| formula | space group | theory | spin contribution to the Ru magnetic moment [Bohr magnetons] | experiment |
|---|---|---|---|---|
| B2 RuGa | No. 221 | MS2 | 0.00 | - |
| Ba4Ru3O10 | Cmce | optB88-vdW | 0.77 | ordered moment 1 μB (for Ru, neutron powder diffraction) |
| K2NiF4-type distrontium ruthenate | - | SCAN | 1.07 | - |
| modified-fluorite ruthenium(IV) oxide | - | rev-vdW-DF2 | 0.00 | - |